First-principles data

Calculations on orthorhombic LiCoMnO₄ (space group #74) (ion: Li, by: vacancy, directions: 1) with r2SCAN+U (on a learned potential's structures, which DFT didn't relax again where its forces were small, with any size correction from that potential's own relaxations) yield a migration barrier for vacancy-mediated Li diffusion of 0.33 eV. With r2SCAN+U+V (U and V by linear response), we obtain for ErFeO3 (space group Pnma) (remark: 4f levels left out) a r2SCAN+U+V band gap of 3.92 eV. In the lab, ErFeO3 (Pnma) shows a band gap of 2.1 eV (nanostructure). Calculations on orthorhombic W₂Ni₃Os₃ (space group #31) with DFT-PBE yield a heat of formation of -0.07 eV atom⁻¹. Calculations on monoclinic Tl₂Ag₂ZrSe₄ (space group #12) with DFT-HSE06 yield a theoretical band gap Eg of 0.88 eV. Calculations on orthorhombic LaV₂OF₅ (space group #43) with DFT-r2SCAN yield a heat of formation of -3.35 eV atom⁻¹. Calculations on BaAl2Se4 (space group I422) with r2SCAN+rVV10 yield an average volume per atom of 28.5 Å3/atom. Calculations on Mg2ScCr3O8 (space group C2) with DFT-r2SCAN yield a spin polarisation of the current along its most favourable direction of 0.0 %, a maximal altermagnetic spin-splitting energy of 0.00 eV, an avg. altermagnetic splitting ΔE_avg of 0.000 eV and an altermagnetic (AM) stabilisation energy ΔE = min(E_non-AM) − min(EAM) of -1.5 meV per magnetic atom. With DFT-HSE06, we obtain for RbAuO2 (space group Cmcm) a magnetization M of 0.00 μB/atom. With DFT-r2SCAN, we obtain for Fe4Mo2O13 (space group P-1) an average volume per atom of 13.0 Å3/atom. With DFT-r2SCAN, we obtain for orthorhombic gadolinium(III) fluoride a shear modulus μ of 55 GPa and a Young's modulus of 143 GPa. With r2SCAN+U, we obtain for cubic Cu₃Fe₄ScO₁₂ (space group #204) a shear modulus μ of 94.7 GPa and a Young's modulus of 247 GPa. With DFT-PBE, we obtain for trigonal CsInSn₂S₆ (space group #162) a mass per unit volume of 3.54 g/cm³, an energy relative to competing phases of -25 meV/atom and a cohesive energy of 3.43 eV atom⁻¹. As measured, CsInSn2S6 (trigonal) has a density of 3.681 g/cm³ (calculated from X-ray cell). Calculations on Zn2NI (space group Pnma) with DFT-HSE06 yield a heat of formation of -0.30 eV atom⁻¹. Calculations on monoclinic tungsten(VI) chloride (WCl₆) (space group #8) with r2SCAN+D4 yield a heat of formation of -0.98 eV atom⁻¹. Experiment gives WCl6 (R-3) a formation enthalpy of -602.5 kJ/mol (298 K). With DFT-r2SCAN, we obtain for KAgF2 (space group R-3m) an average volume per atom of 16.6 Å3/atom. With DFT-r2SCAN, we obtain for Li2CrO2 (space group Immm) an average volume per atom of 10.0 Å3/atom. Calculations on orthorhombic NiSeO₃·H₂O (space group #40) with r2SCAN+U yield a theoretical band gap Eg of 3.81 eV. With DFT-PBE, we obtain for monoclinic moly disulfide (MoS₂) (space group #8) a mass per unit volume of 4.57 g/cm³, an energy relative to competing phases of 134 meV/atom and a cohesive energy of 4.90 eV atom⁻¹. When MoS2 (hexagonal, P63/mmc) is measured, the density is 5060 kg/m³, or 5.06 g/cm³ (298 K). When MoS2 (molybdenite-2H, P63/mmc) is measured, the cohesive energy is 1488.1 kJ/mol (298 K, enthalpy of atomisation from thermochemical data). Calculations on orthorhombic CsAgNpS₃ (space group #63) with DFT-r2SCAN yield a mass per unit volume of 5.70 g/cm³ and a cohesive energy of 4.28 eV atom⁻¹. With DFT-PBE, we obtain for orthorhombic Fe₅Rh₇Sn₄ (space group #23) a mass per unit volume of 10.15 g/cm³, an energy relative to competing phases of 30 meV/atom, a cohesive energy of 5.07 eV atom⁻¹ and a DOS at the Fermi level of 0.47 per eV per atom. Calculations on cubic CsTlI₂ (space group #225) with HSEsol yield an average volume per atom of 40.6 Å3/atom. With DFT-r2SCAN, we obtain for rhombohedral LiEu₄MgN₂ (space group #166) a mass per unit volume of 5.54 g/cm³, an energy relative to competing phases of 34 meV/atom, a cohesive energy of 3.36 eV atom⁻¹ and a DOS at the Fermi level of 0.99 per eV per atom. Calculations on rhombohedral Ag₄Fe₃O₇ (space group #148) with r2SCAN+U (remark: the magnetic order is undecided) yield a magnetization M of 0.07 μB/atom. With DFT-r2SCAN, we obtain for tetragonal FeNiBe₂ (space group #123) a compression modulus of 169 GPa. Calculations on CNI (space group R3m) with HSE06+D3 yield a theoretical band gap Eg of 5.56 eV. With DFT-r2SCAN, we obtain for cubic BeGa₂O₄ (space group #227) an average volume per atom of 9.0 Å3/atom. With r2SCAN+U, we obtain for KMnVO4 (space group P321) an average volume per atom of 16.3 Å3/atom. When KMnVO4 (P21/c) is measured, the volume is 14.10 Å³/atom (293 K, diffraction). Calculations on tetragonal Rb₇Mn₂F₁₁ (space group #139) with DFT-r2SCAN yield a magnetization M of 0.00 μB/atom. With DFT-r2SCAN, we obtain for tetragonal YMnFeSi₂ (space group #119) a magnetization M of 0.00 μB/atom. Calculations on trigonal HfNi₃Ga₂ (space group #164) with DFT-PBE yield a heat of formation of -0.45 eV atom⁻¹. Calculations on monoclinic RbOsCl₆ (space group #15) with r2SCAN+rVV10 yield a largest site-resolved magnetic moment of 1.61 Bohr magnetons, a magnetization of 0.00 T and a magnetic energy difference ΔE = E_other − EFM (lowest-energy other order) of -21 meV per magnetic atom. With DFT-r2SCAN, we obtain for B20 chromium monogermanide (ISPIN = 1) a theoretical band gap Eg of 0.00 eV.